Simulation summary

| formula | symmetry | system | observed | functional | result |
|---|---|---|---|---|---|
| wurtzite-stannite Ag2ZnSiS4 | - | (001) in-plane biaxial strain of -1% | unstrained Ag2ZnSiS4 (monoclinic, Pc): band gap = 3.28 eV (direct) | r2SCAN+D4 | calculated minimum direct energy gap 1.869 eV |
| CdAl2S4 | R-3m | on the lattice of MgAl2S4 | unstrained CdAl2S4 (I-4): band gap = 3.94 eV (single crystal, 85 K, transmittance and reflectance) | DD-r2SCANH | calculated minimum direct energy gap 3.332 eV |
| YIn4GaN6 | C2/m, no. 12 | lattice parameters set to ScIn4GaN6 values | - | RS-DDH | calculated minimum direct energy gap 1.294 eV |
| Ba6ZrSe8 | Fm-3m, no. 225 | - | - | hybrid DFT (HSE06) | calculated minimum direct energy gap 2.779 eV |
| Cd3Hg2S4Te | Imm2, no. 44 | (100) in-plane biaxial strain of -1.5% | - | HISS+SOC | calculated minimum direct energy gap 0.995 eV; E_strain 3.483 meV atom⁻¹; avg. in-plane stress (+ = tension) -1.384 GPa |
| Y6WO12 | R-3, no. 148 | (11-20) in-plane biaxial strain of +1.5% | - | HISS+SOC | calculated minimum direct energy gap 5.245 eV |
| CF5NS2 | P-1 | - | - | OFR2 | calculated minimum direct energy gap 3.311 eV |
| Ca2PbCl6 | C2/m, no. 12 | - | - | DD-r2SCANH | calculated minimum direct energy gap 6.161 eV |
| AsOF | P-1 | at 4 GPa | - | HSE06+D3 | calculated minimum direct energy gap 5.149 eV |
| CuSiPS | R3m, no. 160 | lattice parameters set to CuSiAsS values | - | AM05 | calculated minimum direct energy gap 0.482 eV |
| SnCl2 | P212121, no. 19 | lattice parameters set to GeCl2 values | unstrained SnCl2 (Pnma): band gap = 3.9 eV | hybrid DFT (HSE06) | calculated minimum direct energy gap 3.545 eV |
| HfGeO4 | C2/m, no. 12 | - | - | DD-r2SCANH | calculated minimum direct energy gap 7.109 eV |
| Cs2RbRhCl6 | Fm-3m | - | - | DD-r2SCANH | calculated minimum direct energy gap 5.501 eV |
| monoclinic ZrO2 | - | uniaxial [010] strain of -2.4% | unstrained ZrO2 (monoclinic, P21/c): smallest direct gap = 5.3 eV (electron energy loss spectroscopy) | hybrid DFT (HSE06) | calculated minimum direct energy gap 5.454 eV |
| Mg4PbSiO8 | P3m1 | - | - | RS-DDH | calculated minimum direct energy gap 4.771 eV |
| rhombohedral BaTiO3 | R3m | +1% biaxial strain in the (10-10) plane | unstrained BaTiO3 (tetragonal, P4mm): smallest direct gap = 3.05 eV (single crystal, 298 K, from k^2 extrapolation, optical absorption edge) | hybrid DFT (HSE06) | calculated minimum direct energy gap 4.204 eV |
| Sr3BiBr3 | Pm-3m | - | - | DD-r2SCANH | calculated minimum direct energy gap 2.832 eV |
| Pb2Cd2SSe3 | Pm, no. 6 | - | - | Hartree-Fock | calculated minimum direct energy gap 5.981 eV |
| Cd3ZnSe3Te | Cm | at 4.5 GPa | - | r2SCAN0 | calculated minimum direct energy gap 2.450 eV |
| Cd2Zn3S2Se3 | R3m | -1% biaxial strain in the (11-20) plane | - | DFT (r2SCAN) | calculated minimum direct energy gap 1.249 eV |
| LiIn2SbTe2 | I-4m2 | -1.5% biaxial strain in the (110) plane | - | hybrid DFT (HSE06) | calculated minimum direct energy gap 1.079 eV; E_strain 1.985 meV atom⁻¹; avg. in-plane stress (+ = tension) -0.637 GPa |
| BiSb3STe5 | Pm, no. 6 | - | - | r2SCAN+D3(BJ) | calculated minimum direct energy gap 0.363 eV |
| BaMgS2O8 | R-3, no. 148 | (10-10) in-plane biaxial strain of +1.2% | - | DFT-LDA | calculated minimum direct energy gap 5.977 eV |
| MgCdZn2S4 | R3m, no. 160 | uniaxial [11-20] strain of -3.6% | - | B1WC | calculated minimum direct energy gap 2.534 eV |
| GaAl2P2As | P3m1, no. 156 | uniaxial [11-20] strain of -1% | - | PBEsol+D3(BJ) | calculated minimum direct energy gap 1.655 eV |
| CaYNO | P4/mmm | - | - | AM05 | calculated minimum direct energy gap 0.668 eV |
| Cs2BaCaZnSe4 | Cm, no. 8 | (010)-plane biaxial strain: +3%, cell clamped out of plane | - | DD-r2SCANH | calculated minimum direct energy gap 3.446 eV |
| MgZn3S4 | P3m1, no. 156 | - | Zn0.75Mg0.25S (alloy, P63mc): band gap = 3.95 eV (film, 300 K, optical transmission) | hybrid DFT (HSE06) | calculated minimum direct energy gap 3.473 eV |
| YNbS4 | C2/c, no. 15 | - | - | evGW0@r2SCAN | calculated minimum direct energy gap 1.369 eV |
| tellurobismuthite (Bi2Te3) | - | uniaxial [1-100] strain of -2.4% | unstrained Bi2Te3 (R-3m): smallest direct gap = 0.18 eV | HISS | calculated minimum direct energy gap 0.994 eV |
| titanite-type CaGe2O5 | C2/c, no. 15 | - | - | r2SCANh | calculated minimum direct energy gap 4.417 eV |
| Li2SiSSe2 | Imm2, no. 44 | - | - | LC-ωPBE | calculated minimum direct energy gap 6.328 eV; G_VRH 15.55 GPa; VRH Young's modulus 41.39 GPa; Poisson's ratio (Voigt–Reuss–Hill average) 0.331; polycrystalline longitudinal sound velocity 4.460 km/s; polycrystalline transverse sound velocity 2.241 km/s |